Simulation summary

GGA-PBEsol run on GaIn2As3 (space group Imm2) finished: atomic volume = 26.3 A^3/atom
GGA-PBEsol run on B1 CsI, -1.5% (001) biaxial strain finished: atomic volume = 54.3 A^3/atom [measured: unstrained CsI (Pm-3m): volume = 47.62 Å³/atom (diffraction)]
SevenNet-0 (machine-learned potential) run on SnCuAg2 (space group Pmn21) finished: atomic volume = 17.8 A^3/atom
GGA-PBEsol run on ordered Sn0.75Si1.25GeC (space group Pm) finished: atomic volume = 16.7 A^3/atom
LDA run on LiAgF2 (space group Pmn21) finished: atomic volume = 11.7 A^3/atom
r²SCAN+D3(BJ) run on RbGeI3 (space group Pm-3m) finished: atomic volume = 40.8 A^3/atom [measured: volume = 43.07 Å³/atom (diffraction)]
GGA-PBE run on ordered Mg0.375Cd0.375Zn0.25S (space group C2/m), at a pressure of 1.5 GPa finished: atomic volume = 18.3 A^3/atom
GGA-PBE run on TaBiSb2O10 (space group Pm) finished: atomic volume = 15.0 A^3/atom
r²SCAN run on CeSrO3 (space group P3m1) finished: atomic volume = 15.4 A^3/atom
GGA-PBE run on rock-salt SnSe, +1% (001) biaxial strain finished: atomic volume = 28.2 A^3/atom [measured: unstrained SnSe (Fm-3m): volume = 27.27 Å³/atom (diffraction)]
LAK run on PbSnSSe (space group R3m), -1.6% biaxial strain in the (0001) plane (remark: doubtful: it relaxed to a cell whose proportions differ from the given one's by over 8%) finished: atomic volume = 30.4 A^3/atom
GGA-PBEsol run on ZnNi2La (space group P63/mmc), +1.2% (0001) biaxial strain finished: atomic volume = 15.9 A^3/atom
GGA-PBEsol run on rutile NiF2 (remark: not the ground state) finished: atomic volume = 10.9 A^3/atom [measured: volume = 11.11 Å³/atom (diffraction)]
LDA run on Pb4Hg3InNa8 (space group P-6m2) finished: atomic volume = 26.3 A^3/atom
r²SCAN run on PtTiZr2Si4 (space group Pm), +2% (100) biaxial strain finished: atomic volume = 16.5 A^3/atom
r²SCAN run on Zr2N (space group P42/mnm), at 4 GPa (remark: doubtful: two programs disagree under PBEsol) finished: atomic volume = 15.8 A^3/atom
PET-OMat-S (machine-learned potential) run on SnCdPbTe3 (space group Cm), under uniaxial strain of +4.5% in the [100] direction finished: atomic volume = 33.8 A^3/atom
LDA run on rock-salt YbS finished: atomic volume = 19.6 A^3/atom [measured: volume = 22.87 Å³/atom (diffraction)]
rigid-ion Morse (force field) run on ordered Zr0.25Ti0.75O2 (space group P-4m2), under uniaxial strain of +3% in the [001] direction finished: atomic volume = 12.4 A^3/atom
LDA run on CsCl-type CoTi, under uniaxial strain of -2.25% in the [111] direction (remark: doubtful) finished: atomic volume = 12.1 A^3/atom
PET-OMat-S (machine-learned potential) run on Sn2PtPd (space group Pmn21) finished: atomic volume = 19.9 A^3/atom
LDA run on wurtzite ZnO (space group P63mc), +1% uniaxial strain along [1-100] finished: atomic volume = 11.4 A^3/atom [measured: unstrained ZnO (P63mc): volume = 11.90 Å³/atom (298 K, diffraction)]
PET-MAD-S 1.6 (machine-learned potential) run on Cu3AsS4 (space group Pmn21), +1.5% (001) biaxial strain finished: atomic volume = 18.5 A^3/atom [measured: unstrained Cu3AsS4 (Pmn21): volume = 18.27 Å³/atom (diffraction)]
GGA-PBE run on Pb2ZnPdO6 (space group R3) finished: atomic volume = 13.3 A^3/atom